- tetragonal Rb5PI2 [#123]: GGA-PBEsol frequency of the lowest Γ-point optical mode (negative values denote imaginary frequencies) -30.85 1/cm
- WTeS6 [P4/mmm]: PET-MAD-S 1.6 (machine-learned potential) E_f 0.40 eV/atom
- β-WSi2, +2.25% biaxial strain in the (10-10) plane: r²SCAN elastic strain energy 21.79 meV/atom, mean in-plane stress (negative in compression) 11.22 GPa
- fluorite-type SiO2 [Fm-3m]: GGA-PBE (remark: without LO-TO splitting) highest optical phonon frequency at Γ 602 1/cm [observed: SiO2 (P42/mnm): highest zone-centre phonon 966.2 cm⁻¹ (Raman)]
- Li2FeP2S6 [P312]: GGA-PBEsol max. atomic spin moment m_s 3.292 μ_B
- orthorhombic Na2MnCl4 [#55], +3% uniaxial strain along [001]: WC max. atomic spin moment m_s 4.355 μ_B
- TaSSe [P-6m2], on the lattice of ReSSe: LDA density of electronic states g(E) within roughly 0.2 eV on either side of the Fermi level 0.970 states/eV per atom
- rhombohedral InGaO3 [#161], -1.5% biaxial strain in the (0001) plane: GGA-PBEsol conduction-band effective mass 0.19 m_0
- nantokite (CuCl), -2% uniaxial strain along [001]: GFN1-xTB (tight binding) V/N 20.8 Å³ per atom [observed: unstrained CuCl (F-43m): volume 19.90 Å³/atom (diffraction)]
- orthorhombic InGaSeTe [#38]: MACE-MPA-0 (machine-learned potential) E_f -0.41 eV/atom
- monoclinic NiCo2As2Cl2 [#8]: GGA-PBE calculated band gap 0.00 eV
- orthorhombic BaTiO3, +2% uniaxial strain along [010]: GGA-PBEsol conduction-band effective mass 0.77 m_0 [observed: unstrained BaTiO3 (phase not stated): electron mass 10 m_e (smallest effective mass, slightly oxygen-deficient)]
- ordered In0.375Ga0.625Se, two-dimensional structure: HSE06@PBE (remark: doubtful) valence band maximum below the vacuum level 6.21 eV
- orthorhombic SnTeO5 [#38], on the lattice of SnWO5: GGA-PBEsol mean nearest-neighbour distance 1.905 Å, average nearest-neighbor distance at the 6-coordinate Te site 1.923 Å
- hexagonal Cs5NaSe3 [#189]: SCAN calculated minimum direct energy gap 1.526 eV
- orthorhombic Cr2OSeCl2 [#25], on the lattice of Cr2OSeBr2: rev-vdW-DF2 max. atomic spin moment m_s 3.073 μ_B